ruthenium rhodium oxide RuRhO₄ (space group No. 14), As_O center (next to 2 Rh and 1 Ru), 6.25% As-doped; DFT-PBE; lattice constant a: 5.416 Å; lattice constant b: 4.836 Å; lattice constant c: 5.431 Å; mean distance from the doped site to its 3 nearest neighbours: 2.155 Å; change in volume per atom: 4.006 %
CaCl2 (space group Fm-3m), (110) surface, 4.7 Å film; rev-vdW-DF2; surface energy: 0.3 J/m²
zincblende AlSb, (110)-oriented surface, 11.0 Å thick; SCAN; computed band gap: 0.8 eV [experiment: bulk AlSb (zincblende, F-43m): band gap 1.58 eV (300 K)]
CdSbS2Cl (space group Pnma), (001) surface, 19.2 Å film; DFT-PBE; mean distance to the nearest neighbour: 2.535 Å; distance between the film's outermost nuclei: 17.63 Å; shortest distance between two atoms: 2.369 Å
strontium hydride SrH₂ (space group No. 225), neutral Va_H center, calculated in a cell of 24 atoms; DFT-HSE06 (remark: doubtful); net spin moment of the cell: 0.250 μB; largest spin moment on one atom: 0.003 μB
NaNO2 (space group Imm2), (010) surface, 8.1 Å film; HSE06@PBE; electron affinity: 3.8 eV
Hf₂SSeTe₂ (space group No. 8), 2D sheet, 4 monolayers; rev-vdW-DF2 (remark: doubtful); work function: 4.9 eV
θ-Al₂O₃; GLLB-SC; computed band gap: 7.8 eV [experiment: band gap 7.4 eV (θ)]
antifluorite Mg₂Sn (space group No. 225), (110)-oriented surface, 14.3 Å thick; DFT-PBEsol (remark: doubtful: the gap is so narrow that the bands may be crossed or inverted); computed smallest direct gap: 0.147 eV [experiment: bulk Mg2Sn (Fm-3m): smallest direct gap 1.2 eV]
B1 MgO; DFT-PBEsol; volume: 10 Å³ per atom [experiment: volume 9.34 Å³/atom (diffraction)]
aluminum gallium oxide AlGaO₃ (space group No. 161), (11-20)-oriented surface, 7.3 Å thick; PBEsol+D3(BJ); electron affinity: 4.8 eV
gallium aluminum phosphide GaAlP₂ (space group No. 156); DFT (LDA); lattice constant a: 3.821 Å; lattice constant c: 6.296 Å; density: 3.309 g/cm³; mean distance to the nearest neighbour: 2.344 Å; shortest distance between two atoms: 2.344 Å
PtPBr (space group No. 156), S_Br center, substitution level 1/9; PBE+D3(BJ); lattice constant a: 3.536 Å; lattice constant c: 5.574 Å; mean distance from the doped site to its 3 nearest neighbours: 2.424 Å; change in volume per atom: -4.411 %
cubic TiP₂O₇ (space group No. 205); DFT-PBEsol; computed widest gap near the Fermi level: 2.933 eV; computed gap between filled and empty levels: 2.933 eV
WMo2ReS8 (space group Imm2), N substituting for S (site 4 of 4), 12.5% N; rSCAN; density of states within about 0.4 eV of the Fermi level: 0.091 states/eV per atom
Sn₂S₃Se (space group No. 8), 2D sheet, 2 monolayers; HSE06@PBE (remark: doubtful); electron affinity: 4.9 eV
monoclinic Ga2S3 (space group Cc), neutral Ga vacancy (site 1 of 2), 30-atom cell; DFT-PBE; mean outward shift of the defect site's first shell of neighbours: -0.249 Å; largest shift of a host atom: 1.400 Å
CsRbPtI6 (space group F-43m); PET-MAD-S 1.6 (machine-learned potential); transverse speed of sound in a polycrystal: 1.074 km/s; elastic Debye temperature: 102.6 K
magnesium tungsten oxide MgWO₄ (space group No. 141), (110)-oriented surface, 4.8 Å thick; PBE0@PBE; computed band gap: 6.0 eV [experiment: bulk MgWO4 (wolframite, P2/c): band gap 4.06 eV (direct, optical absorption)]
lithium palladium gallium chloride LiPdGaCl₆ (space group No. 163), Co_Ga center, substitution level 1/4; DFT-PBEsol; substitution energy: 1.5 eV
WC-type NbN, (11-20)-oriented surface, 7.4 Å thick; DFT-r2SCAN; surface energy: 3.2 J/m²
cobalt tantalum niobium sulfide Co₂Ta₃Nb₃S₁₂ (space group No. 150); DFT-PBEsol; formation energy: -1.1 eV per atom
chalcopyrite CuGaSe₂, (110)-oriented surface, 7.9 Å thick; DFT-PBE (remark: doubtful: it includes the strain energy of another functional's geometry); surface energy: 0.3 J/m²
Mg₂SnGeO₄ (space group No. 6); DFT-PBE; volume: 16 Å³ per atom